DFT results

r2SCAN run on rhombohedral Cd3 S3 Se2 Zn2 (R3m) (remark: without LO-TO splitting) finished: highest phonon wavenumber at q = 0 (without LO–TO splitting) = 322 1/cm
MACE-MPA-0 (machine-learned potential) run on tetragonal Pd3 W1 (I4/mmm), pressurized to 5 GPa (remark: without LO-TO splitting) finished: highest phonon wavenumber at q = 0 (without LO–TO splitting) = 202 1/cm
optB88-vdW run on trigonal germanium(IV) sulfide (GeS2) (P3121), (0001) plane strained biaxially by +1.5% (remark: without LO-TO splitting) finished: highest phonon wavenumber at q = 0 (without LO–TO splitting) = 371 1/cm
PBEsol run on tetragonal Li1 Na2 S4 Ta1 (P-42m), uniaxial strain ε = -1% along [100] (remark: without LO-TO splitting) finished: highest phonon wavenumber at q = 0 (without LO–TO splitting) = 443 1/cm
rVV10 run on NbTe2 (P63/mmc) (remark: without LO-TO splitting) finished: highest phonon wavenumber at q = 0 (without LO–TO splitting) = 243 1/cm; vs experiment: NbTe2 (monoclinic distorted 1T, C2/m): highest zone-centre phonon 254.1 cm⁻¹ (Raman spectroscopy)
vdW-DF run on cubic Cl6 Cs1 Ge1 K1 (F-43m) (remark: without LO-TO splitting) finished: highest phonon wavenumber at q = 0 (without LO–TO splitting) = 272 1/cm
PBEsol run on tetragonal Rh1 Y1 Zr2 (P4mm) (remark: without LO-TO splitting) finished: highest phonon wavenumber at q = 0 (without LO–TO splitting) = 192 1/cm
PET-MAD-S 1.6+D3(BJ) (machine-learned potential) run on trigonal Cd4 Hg3 Mg1 Se8 (P3m1) (remark: without LO-TO splitting) finished: highest phonon wavenumber at q = 0 (without LO–TO splitting) = 299 1/cm